PET-MAD-S 1.6 (machine-learned potential) predicts that Ti$_2$MoRu (P4/mmm) has a Voigt–Reuss–Hill shear modulus of 66.04 GPa, a VRH-averaged elastic modulus E of 175.1 GPa, an elastic stiffness c11 of 298.8 GPa, an elastic stiffness c12 of 109.8 GPa, an elastic stiffness c13 of 94.15 GPa and an elastic stiffness c33 of 311.2 GPa.
PET-OMAD-S (machine-learned potential) predicts that Na$_2$HgO$_2$ (I4/mmm) has a Voigt–Reuss–Hill shear modulus of 28.02 GPa, a VRH-averaged elastic modulus E of 69.58 GPa, an elastic stiffness c11 of 78.59 GPa, an elastic stiffness c12 of 11.43 GPa, an elastic stiffness c13 of 20.67 GPa and an elastic stiffness c33 of 170.8 GPa.
PET-MAD-S 1.6 (machine-learned potential) gives W$_2$PtAl$_5$ (P4/mmm) a Voigt–Reuss–Hill shear modulus of 81.63 GPa, a VRH-averaged elastic modulus E of 211.4 GPa, an elastic stiffness c11 of 263.7 GPa, an elastic stiffness c12 of 163.6 GPa, an elastic stiffness c13 of 101.7 GPa and an elastic stiffness c33 of 285.9 GPa.
GGA-PBEsol gives ordered InSb$_{0.5}$As$_{0.5}$ (P$\bar{4}$m2) a Voigt–Reuss–Hill shear modulus of 22.03 GPa, a VRH-averaged elastic modulus E of 57.39 GPa, a maximum zone-centre vibrational frequency of the computational cell of 196.7 cm-1, a mixing energy relative to InAs and InSb in the F$\bar{4}$3m structure of 21.21 meV per atom, a VRH Poisson's ratio of 0.303 and a longitudinal sound speed in the polycrystalline material of 3.716 km/s.
GGA-PBEsol gives ordered K$_{1.25}$Na$_{0.75}$S (P$\bar{4}$3m) a Voigt–Reuss–Hill shear modulus of 8.04 GPa, a VRH-averaged elastic modulus E of 21.58 GPa, a maximum zone-centre vibrational frequency of the computational cell of 213.4 cm-1, a mixing energy relative to Na$_2$S and K$_2$S in the Fm$\bar{3}$m structure of 45.05 meV per atom, a VRH Poisson's ratio of 0.342 and a longitudinal sound speed in the polycrystalline material of 4.259 km/s.
PET-OMAD-S (machine-learned potential) predicts that cobalt sulfarsenide (CoAsS) (P2$_1$3) has a Voigt–Reuss–Hill shear modulus of 103.6 GPa, a VRH-averaged elastic modulus E of 251.4 GPa, an elastic stiffness c11 of 324.2 GPa, an elastic stiffness c12 of 57.33 GPa, an elastic stiffness c44 of 87.34 GPa and a VRH Poisson's ratio of 0.214.
GGA-PBEsol gives K$_4$I$_3$F (Pm$\bar{3}$m) a Voigt–Reuss–Hill shear modulus of 6.95 GPa, a VRH-averaged elastic modulus E of 17.75 GPa, a maximum zone-centre vibrational frequency of the computational cell of 138.2 cm-1, a VRH Poisson's ratio of 0.278, a longitudinal sound speed in the polycrystalline material of 2.775 km/s and a transverse elastic wave velocity in the polycrystal of 1.538 km/s.
PET-OMAD-S (machine-learned potential) predicts that CaGaSnH (P3m1) has a Voigt–Reuss–Hill shear modulus of 25.30 GPa, a VRH-averaged elastic modulus E of 63.97 GPa, an elastic stiffness c11 of 98.68 GPa, an elastic stiffness c12 of 36.56 GPa, an elastic stiffness c13 of 28.32 GPa and an elastic stiffness c33 of 49.76 GPa.
In the lab, BeTe (F-43m) shows a C11 of 89 GPa (film, Raman frequencies of folded acoustic phonons). GGA-PBEsol predicts that BeTe (F-43m) (at 4 GPa) has a Voigt–Reuss–Hill shear modulus of 43.56 GPa, a VRH-averaged elastic modulus E of 109.7 GPa, an elastic stiffness c11 of 116.9 GPa, an elastic stiffness c12 of 55.22 GPa and an elastic stiffness c44 of 54.89 GPa.
PET-OMAD-S (machine-learned potential) predicts that ordered Al$_{0.75}$Ga$_{0.25}$P (P$\bar{4}$3m) has a Voigt–Reuss–Hill shear modulus of 43.40 GPa, a VRH-averaged elastic modulus E of 110.6 GPa, a maximum zone-centre vibrational frequency of the computational cell of 429.7 cm-1, a mixing energy relative to GaP and AlP in the F$\bar{4}$3m structure of 2.882 meV per atom, a VRH Poisson's ratio of 0.275 and a Vickers hardness H$_V$ from an empirical formula of 6.554 GPa.
GGA-PBEsol gives YScAlN$_3$ (P3m1) a Voigt–Reuss–Hill shear modulus of 122.5 GPa, a VRH-averaged elastic modulus E of 305.8 GPa, an elastic stiffness c11 of 372.1 GPa, an elastic stiffness c12 of 131.3 GPa and an elastic stiffness c13 of 97.66 GPa.
GGA-PBEsol predicts that Ti$_2$MoAl$_5$ (P4/mmm) has a Voigt–Reuss–Hill shear modulus of 67.33 GPa, a VRH-averaged elastic modulus E of 172.1 GPa, an elastic stiffness c11 of 176.8 GPa, an elastic stiffness c12 of 133.3 GPa, an elastic stiffness c13 of 84.85 GPa and an elastic stiffness c33 of 202.8 GPa.
GGA-PBEsol gives BaAlSiH (Cm) a Voigt–Reuss–Hill shear modulus of 41.42 GPa, a VRH-averaged elastic modulus E of 98.75 GPa, a maximum zone-centre vibrational frequency of the computational cell of 1238 cm-1, a VRH Poisson's ratio of 0.192, a longitudinal sound speed in the polycrystalline material of 5.242 km/s and a transverse elastic wave velocity in the polycrystal of 3.236 km/s.
Measurements on SnO2 (P42/mnm) find a shear modulus of 98 GPa (polycrystal, ultrasonic), a Young's modulus of 236 GPa (298 K), a C11 of 262 GPa (single crystal, ultrasonic pulse superposition), a C12 of 177.2 GPa (single crystal), a C13 of 155.5 GPa (cassiterite (rutile structure), 298 K) and a C33 of 449.6 GPa (cassiterite (rutile structure), 298 K). PET-OMAD-S (machine-learned potential) gives rutile SnO2 (P42/mnm) a Voigt–Reuss–Hill shear modulus of 46.96 GPa, a VRH-averaged elastic modulus E of 129.7 GPa, an elastic stiffness c11 of 186.7 GPa, an elastic stiffness c12 of 185.9 GPa, an elastic stiffness c13 of 136.5 GPa and an elastic stiffness c33 of 387.4 GPa.
PET-OMAD-S (machine-learned potential) gives ordered Si$_{0.5}$Sn$_{0.5}$ (R$\bar{3}$m) a Voigt–Reuss–Hill shear modulus of 17.49 GPa, a VRH-averaged elastic modulus E of 47.22 GPa, an elastic stiffness c11 of 72.41 GPa, an elastic stiffness c12 of 33.70 GPa, an elastic stiffness c13 of 42.80 GPa and an elastic stiffness c33 of 99.35 GPa.
Experiment gives Ti0.5Al0.5N (alloy) a Young's modulus of 450 GPa (film, approximate, sputtered coating, residual stress -1.5 GPa). PET-OMAD-S (machine-learned potential) predicts that TiAlN$_2$ (I$\bar{4}$2d) has a Voigt–Reuss–Hill shear modulus of 77.14 GPa, a VRH-averaged elastic modulus E of 204.4 GPa, an elastic stiffness c11 of 260.2 GPa, an elastic stiffness c12 of 164.1 GPa, an elastic stiffness c13 of 162.3 GPa and an elastic stiffness c33 of 251.7 GPa.